Computed values

Within SCAN, ordered In0.5Ga0.5As0.75P0.25 [P3m1] is found to have a cell volume per atom of 24.8 Å³ per atom. Within PBEsol, In2AlPSb2 [I-4m2] is found to have a cell volume per atom of 29.6 Å³ per atom. Within LDA, body-centered cubic Ta is found to have a cell volume per atom of 17.2 Å³ per atom. Experiment gives Ta (Im-3m) a volume of 18.01 Å³/atom (diffraction). Within PET-OMat-S (machine-learned potential), B8MoNbZr2 [Pmmm] is found to have a cell volume per atom of 9.7 Å³ per atom. Within PET-MAD-S 1.6 (machine-learned potential), CNNbTa [P3m1] is found to have a cell volume per atom of 10.9 Å³ per atom. Within PBE+D3(BJ), AsCaCdCl [P-6m2] is found to have a cell volume per atom of 28.1 Å³ per atom. Within MACE-MPA-0+D3(BJ) (machine-learned potential), willemite-II N4Si3 is found to have a cell volume per atom of 9.6 Å³ per atom. As measured, N4Si3 (P63/m) has a volume of 10.39 Å³/atom (150 K, diffraction). NbO4V [I-4m2] (-0.5% isotropic strain within the (100) plane) was studied in PBEsol, where its cell volume per atom equals 11.9 Å³ per atom. AlLiY6 [P-6m2] was studied in PBE, where its cell volume per atom equals 28.4 Å³ per atom. AlAs2GaIn4Sb4 [Cm] (+1% isotropic strain within the (010) plane) was studied in PET-MAD-S 1.6 (machine-learned potential), where its cell volume per atom equals 31.0 Å³ per atom. Within PET-OMAD-S (machine-learned potential), BrI2Na3 [P4/mmm] is found to have a cell volume per atom of 29.5 Å³ per atom. Within LDA, I2MgO2Sn [Pmm2] is found to have a cell volume per atom of 21.4 Å³ per atom. Within PBEsol, Nb3Si4Zr [Pmm2] is found to have a cell volume per atom of 16.0 Å³ per atom. Within PET-OMat-S (machine-learned potential), 2H-AlCuO2 (-3.6% isotropic strain within the (0001) plane) is found to have a cell volume per atom of 9.6 Å³ per atom. Experimentally, unstrained AlCuO2 (P63/mmc) has a volume of 9.99 Å³/atom (diffraction). Within PW91, Cd4SeTe3 [Cm] (+1.2% biaxial strain in the (100) plane) is found to have a cell volume per atom of 35.1 Å³ per atom. GeSc2SeTe3 [Imm2] (+4.5% isotropic strain within the (100) plane) was studied in MACE-MPA-0 (machine-learned potential), where its cell volume per atom equals 30.8 Å³ per atom.